Simulation summary

At the rev-vdW-DF2 level, Pt2Si in I4/mmm, no. 139 shows an average volume per atom of 16 Å^3/atom. Experiment gives it a volume of 15.49 Å³/atom (diffraction).
At the PET-OMAD-S (machine-learned potential) level, Cs2PtS2 in Immm shows a bulk modulus K of 36 GPa.
At the r2SCAN meta-GGA level, SbAlB2P4 in Pm shows an average DOS within approximately ±0.2 eV of the Fermi level of 0.144 states/eV per atom.
At the DFT (PBEsol) level, Ta2NbW3C3 in P3m1, no. 156 shows an average DOS within approximately ±0.2 eV of the Fermi level of 0.328 states/eV per atom, a Voigt–Reuss–Hill shear modulus of 170.7 GPa, a Young's modulus E in the Hill approximation of 429.4 GPa, a C11 of 539.8 GPa, a C12 of 141.0 GPa and a C13 of 191.4 GPa.
According to DFT-LDA, Ti2HgCl4 in C2/m, no. 12 has a θ_D from elastic constants of 208.3 K.
According to DFT (PBEsol), AgCuSi in F-43m, no. 216 has a lowest optical-branch frequency at the BZ center (negative for an imaginary mode) of 139.7 1/cm, a λ_ep of 0.403 and an electron mean free path (EMFP) at 300 K of 11.08 nm.
At the HSE06 hybrid DFT level, CaFeOS in P21, no. 4 (biaxially strained by -2.4% in the (100) plane) shows a calculated VBM–CBM gap of 3.0 eV. As measured, unstrained CaFeOS (polar hexagonal layered, CaZnOS type, P63mc) has a band gap of 1.43 eV (powder, diffuse reflectance UV-visible spectroscopy).
At the r2SCAN meta-GGA level, AgScS2 in I-42d (remark: doubtful) shows a hole effective mass (harmonic mean over directions) of 1.413 mₑ.
At the r2SCAN+rVV10 level, MoVTe4 in P-6m2, no. 187 (-1.5% axial strain in the [1-100] direction) shows an avg. transverse strain ε_T of 0.355 %.
According to r2SCAN meta-GGA, RbTlHfF6 in P312, no. 149 (remark: without LO-TO splitting) has a top zone-centre optical mode of 575 1/cm.
According to DFT (PBEsol), Cu3GaS4 in I-42m, no. 121 (remark: without LO-TO splitting) has a top zone-centre optical mode of 345 1/cm.
According to HSE06 hybrid DFT, CuO in P42/mmc, no. 131 has an average volume per atom of 11 Å^3/atom. In the lab, CuO (C2/c) shows a volume of 10.13 Å³/atom (diffraction).
At the PET-MAD-S 1.6 (machine-learned potential) level, BaGeF6 in Fm-3m, no. 225 shows an average volume per atom of 21 Å^3/atom. When BaGeF6 (R-3m) is measured, the volume is 13.63 Å³/atom (diffraction).
According to r2SCAN meta-GGA, Ga2AlSb3 in P31m (remark: without LO-TO splitting) has a top zone-centre optical mode of 314 1/cm.
According to DFT (PBEsol), Hf2NiAu in P4mm, no. 99 has an electrical resistivity at 300 K of 19 μΩ·cm.
According to DD-RSH-CAM, Ca3BAsO3 in P63/mmc, no. 194 has a calculated VBM–CBM gap of 3.6 eV.